Computed values

SevenNet-l3i5+D3(BJ) (machine-learned potential) predicts that LiZnSbO₄ (space group I4̄, #82) has a volume of 14.0 Å³/atom. GGA-PBEsol gives BaSn2S3 (space group I4/mmm) a volume of 26.7 Å³/atom. In the lab, BaSn2S3 (P21/m) shows a volume of 26.70 Å³/atom (diffraction). PET-OMat-S+D3(BJ) (machine-learned potential) predicts that lithium zinc nitride (space group F4̄3m, #216) has a volume of 9.5 Å³/atom. Measurements on it find a volume of 9.67 Å³/atom (diffraction). r²SCAN predicts that PdCoO₂ delafossite (+0.5% uniaxial deformation along [0001]) has a volume of 10.3 Å³/atom. LDA predicts that Zr₂SSe₂Te (space group Pm, #6) (+1.6% uniaxial deformation along [001]) has a volume of 24.9 Å³/atom. MS-B86bl predicts that MgHf₄InN₂ (space group P6̄m2, #187) has a volume of 16.9 Å³/atom. HSE predicts that silver gallium telluride (space group R3̄m, #166) has a volume of 24.7 Å³/atom. Experimentally, AgGaTe2 (I-42d) has a volume of 29.51 Å³/atom (diffraction). Stillinger-Weber (force field) predicts that CdZn₄S₂Te₃ (space group R3m, #160) (ε_biax = -0.8% in the (101̄0) plane) has a volume of 25.6 Å³/atom. r²SCAN+SOC predicts that Sr₂Ru₂NiIrAs₄ (space group C222, #21) has a volume of 19.7 Å³/atom. MACE-MPA-0 (machine-learned potential) predicts that Rh5Pb (space group R32) has a volume of 15.3 Å³/atom. GFN1-xTB (tight binding) predicts that In₂GaAlP₄ (space group R3m, #160) has a volume of 23.9 Å³/atom. HSE gives Ir3Zn (space group Pmmm) a volume of 13.9 Å³/atom.